DFT results

According to LDA, LaScO₃ [C2/m, monoclinic] (remark: doubtful) has an electron band mass of 2.42 m_e.

Measurements on unstrained Mn3AgN (Pm-3m) find an ordered moment of 3.1 μB (powder, for Mn, 4.2 K, neutron diffraction). At the PBE level, Mn₃AgN [P4̄m2, tetragonal] (-1.5% biaxial strain parallel to (001)) shows a DOS near EF (about ±0.4 eV) of 0.820 states/eV per atom, a maximum spin magnetic moment on a single atom of 3.093 μB, an energy difference ΔE with respect to the unstrained lattice of 4.539 meV atom⁻¹ and a half-trace of the in-plane stress tensor (compression negative) of -3.649 GPa.